* wurtzite Al0.83Sc0.17N alloyed with Y at 12.5% of the cation sites, no applied stress, one SQS realization with cell contents Al34Sc8Y6N48: GGA-PBEsol (remark: not checked against measurements) unit-cell parameter a 3.284 Å, cell parameter c 5.032 Å
* LaRhAs (space group I41md): r²SCAN a-axis lattice constant 4.203 Å, cell parameter along the c axis 14.967 Å; vs experimental value: a = 4.187, c = 14.95 Å (diffraction)
* zb-GaN:Mg,Ti with Mg on 16.7% and Ti on 16.7% of cation sites, no applied stress, one SQS realization with cell contents Ga32Mg8Ti8N48: r2SCAN+rVV10 (remark: not checked against measurements) unit-cell parameter a 4.538 Å
* wz-AlN:Ca,Zr with 16.7% Ca and 16.7% Zr as percentages of all cation sites, (0001) film, in-plane biaxial strain -2%, a single quasi-random Al32Ca8Zr8N48 configuration: GGA-PBEsol (remark: not checked against measurements) unit-cell parameter a 3.244 Å, cell parameter c 5.248 Å
* neodymium- and tantalum-doped TiO2 anatase (1 Nd and 1 Ta in place of titanium in 8 formula units), most stable configuration found, fully relaxed cell, P1 symmetry, ideal anatase axes with a ≤ b: DFT-LDA (remark: not checked against measurements) cell parameter a 3.733 Å, cell parameter along the b axis 3.770 Å, unit-cell edge length c 10.323 Å, Vf.u. 36.30 Å³, maximum deviation of the cell angles from 90° 1.5 degrees
* zb-AlN:Li,V with Li on 4.17% and V on 4.17% of cation sites, no applied stress, one SQS realization with cell contents Al44Li2V2N48: r²SCAN (remark: not checked against measurements) unit-cell parameter a 4.382 Å
* polar o-Hf0.5Zr0.5O2 with 6.25% of the cations replaced by Ba and 3.12% of the O sites left vacant as compensation, (111) film, in-plane biaxial strain -2%, a single quasi-random Hf15Zr15Ba2O62 configuration: DFT-LDA (remark: not checked against measurements) unit-cell parameter a 5.201 Å, unit-cell edge b 4.953 Å, cell parameter c 5.030 Å
* Si,C-codoped wurtzite AlN with 2.08% of the cation sites occupied by Si and 2.08% of the anion sites by C, no applied stress, one SQS realization with cell contents Al47SiCN47: r²SCAN (remark: not checked against measurements) unit-cell parameter a 3.107 Å, cell parameter c 4.980 Å
* polar orthorhombic (Pca21) Hf0.5Zr0.5O2 with Sc on 12.5% of the cation sites and compensating vacancies on 3.12% of the O sites, (111) film at 0% biaxial strain, one quasi-random Hf14Zr14Sc4O62 cell: r2SCAN+rVV10 (remark: not checked against measurements) unit-cell parameter a 5.214 Å, unit-cell edge b 5.048 Å, cell parameter c 5.089 Å
* polar o-Hf0.5Zr0.5O2 with 3.12% of the cations replaced by Ca and 1.56% of the O sites left vacant as compensation, (111) film, in-plane biaxial strain +1%, a single quasi-random Zr16Hf15CaO63 configuration: r2SCAN+rVV10 (remark: not checked against measurements) unit-cell parameter a 5.274 Å, unit-cell edge b 5.069 Å, cell parameter c 5.099 Å
* Ru (elemental ruthenium) (space group P6_3/mmc, No. 194), at a fixed hydrostatic pressure of −2 GPa: GGA-PBEsol a-axis lattice constant 2.697 Å, cell parameter along the c axis 4.254 Å
* rutile TiO2 with 2 Al for Ti and 1 O vacancy in 8 formula units, lowest arrangement found, (101) film clamped to the lattice of SnO2, space group P1, the ideal rutile cell's axes: r2SCAN+rVV10 (remark: not checked against measurements) cell parameter a 4.721 Å, cell parameter along the b axis 4.748 Å, unit-cell edge length c 2.919 Å, Vf.u. 32.62 Å³, maximum deviation of the cell angles from 90° 3.7 degrees
* Al0.75Sc0.25N in the flat-layer P6_3/mmc-type hexagonal structure (planarity imposed), 8.33% of cation sites occupied by La, epitaxially strained to the (0001) plane of the wurtzite phase at +3% biaxial strain, single Al32Sc12La4N48 SQS: r²SCAN (remark: not checked against measurements) unit-cell parameter a 3.395 Å, cell parameter c 4.541 Å
* polar o-ZrO2 with 6.25% of the cations replaced by Ga and 1.56% of the O sites left vacant as compensation, (001) film, in-plane biaxial strain +2%, a single quasi-random Zr30Ga2O63 configuration: r²SCAN (remark: not checked against measurements; the polar phase is strongly distorted) unit-cell parameter a 5.386 Å, unit-cell edge b 5.163 Å, cell parameter c 5.037 Å
* TiO2 in the rutile structure with Ge occupying 1 of the Ti sites in 8 formula units, (001) thin film, 0% in-plane biaxial strain, C2/m structure, parent rutile axes a ≤ b: r2SCAN+rVV10 (remark: not checked against measurements) cell parameter a 4.564 Å, cell parameter along the b axis 4.564 Å, unit-cell edge length c 2.945 Å, Vf.u. 30.67 Å³, maximum deviation of the cell angles from 90° 0.2 degrees
* polar o-ZrO2 with 6.25% of the cations replaced by Sr and 3.12% of the O sites left vacant as compensation, (001) film, in-plane biaxial strain 0%, a single quasi-random Zr30Sr2O62 configuration: GGA-PBEsol (remark: not checked against measurements) unit-cell parameter a 5.279 Å, unit-cell edge b 5.056 Å, cell parameter c 5.122 Å
* a (110) superlattice of rutile TiO2 and HfO2, 1 and 3 cation planes in turn, stress-free, space group Pm, the ideal rutile cell's axes a ≤ b: r2SCAN+rVV10 (remark: not checked against measurements) cell parameter a 4.778 Å, cell parameter along the b axis 4.778 Å, unit-cell edge length c 3.172 Å, Vf.u. 36.21 Å³, maximum deviation of the cell angles from 90° 0.7 degrees
* AlN in the flat-layer P6_3/mmc-type hexagonal structure (planarity imposed), 16.7% of cation sites occupied by Lu, epitaxially strained to the (0001) plane of the wurtzite phase at +3% biaxial strain, single Al40Lu8N48 SQS: DFT-LDA (remark: not checked against measurements) unit-cell parameter a 3.284 Å, cell parameter c 4.356 Å
* h-AlN (layers fixed flat) with 25% In on the cation sublattice in fully substituted c-axis columns, Al36In12N48 supercell, cell shape and volume relaxed to zero stress: DFT-LDA (remark: not checked against measurements) unit-cell parameter a 3.371 Å, cell parameter c 4.389 Å
* polar orthorhombic (Pca21) ZrO2 with Ge on 6.25% of the cation sites, (111) film at -1% biaxial strain, one quasi-random Zr30Ge2O64 cell: DFT-LDA (remark: not checked against measurements) unit-cell parameter a 5.214 Å, unit-cell edge b 4.971 Å, cell parameter c 4.996 Å
* Al0.75Sc0.25N in the flat-layer P6_3/mmc-type hexagonal structure (planarity imposed), 8.33% of cation sites occupied by B, epitaxially strained to the (0001) plane of the wurtzite phase at +3% biaxial strain, single Al32Sc12B4N48 SQS: GGA-PBEsol (remark: not checked against measurements) unit-cell parameter a 3.307 Å, cell parameter c 4.383 Å
* AlN in the flat-layer P6_3/mmc-type hexagonal structure (planarity imposed), 25% of cation sites occupied by Sc, epitaxially strained to the (0001) plane of the wurtzite phase at 0% biaxial strain, single Al36Sc12N48 SQS: r2SCAN+rVV10 (remark: not checked against measurements) unit-cell parameter a 3.220 Å, cell parameter c 4.463 Å
* bulk CsCl-type NiAl, at zero stress: r2SCAN+rVV10 (remark: not checked against measurements) lattice constant a 2.857 Å
* L12 Ni3Ge: RPBE a-axis lattice constant 3.609 Å; vs experimental value: a = 3.556 Å (Cu3Au type)